Crystal & Symmetry & Case & Theory & Remark & Result & measured \\
\hline
silicon carbide & P6$_{3}$/mmc & at 2 GPa & HSE06 hybrid DFT & - & calculated bandgap 0.99 eV & SiC (6H, P63mc) at ambient pressure: band gap = 3.05 eV (298 K) \\
Mg$_{2}$Ca$_{3}$ & P4/mbm & - & GGA-PBE & - & enthalpy of formation -0.03 eV atom⁻¹ & - \\
Si7C6Ge & Cm & at 8 GPa & r²SCAN+D3(BJ) & - & calculated bandgap 0.00 eV & - \\
α-cristobalite germania & P4$_{1}$2$_{1}$2 & - & HSE06@PBE & - & calculated lowest direct bandgap 5.094 eV & GeO2 (rutile, P42/mnm): band gap = 4.68 eV (10 K, optical absorption) \\
GaIn$_{2}$As$_{3}$ & Imm2 & - & DFT-LDA & - & mean atomic volume 25.6 Å3/atom & - \\
Zr$_{4}$CN$_{3}$ & Pmmm & - & GGA-PBE & - & calculated bandgap 0.00 eV & - \\
Nb3AlN4 & Pm-3m & - & GGA-PBE & - & calculated density 7.152 g/cm^3; mean nearest-neighbour distance 2.190 Å; a 4.379 Å; mean distance between the aluminum site and the 6 closest atoms 2.190 Å & - \\
PbSiCS & R3m & at 2 GPa & r2SCAN meta-GGA & doubtful & hole effective mass m$_{h}$* harmonically averaged over directions 0.800 m_e & - \\
beta-beryllia & - & biaxially strained by +1% in the (001) plane & HSE06@PBE & - & calculated lowest direct bandgap 8.946 eV & unstrained BeO (P63mc): band gap = 10.6 eV \\
Fe$_{5}$Y & P6/mmm & - & GGA-PBE & - & total magnetic moment per atom 1.48 Bohr magnetons per atom & - \\
stannic oxide & P6$_{3}$/mmc & - & GGA-PBEsol & - & enthalpy of formation -1.24 eV atom⁻¹ & SnO2 (P42/mnm): formation enthalpy = -580.9 kJ/mol (298 K, Barin thermochemical tables) \\
fcc gallium & - & - & r²SCAN+D3(BJ) & - & mean atomic volume 17.5 Å3/atom & Ga (Cmcm): volume = 18.63 Å³/atom (220 K, diffraction) \\
TlMoCs$_{2}$F$_{6}$ & Fm-3m & - & HSE06 hybrid DFT & - & total magnetic moment per atom 0.30 Bohr magnetons per atom & - \\
δ2-molybdenum mononitride & - & uniaxial strain ∥ [1-100]: +1.5% & GGA-PBE & - & a 2.888 Å; c 5.660 Å; calculated density 9.020 g/cm^3; mean nearest-neighbour distance 2.179 Å; shortest N–neighbor distance in the first coordination shell 2.179 Å; longest N–neighbour distance in the first coordination sphere 2.184 Å & unstrained MoN (hexagonal): density = 9.2 g/cm³ (298 K) \\
W2HfSnSe8 & C2/m & - & PET-MAD-S 1.6 (machine-learned potential) & - & bulk modulus B 35 GPa & - \\
InTh$_{2}$H$_{4}$ & I4/mcm & using the Th$_{2}$AlH$_{4}$ cell parameters & GGA-PBEsol & - & bulk modulus B 123 GPa & - \\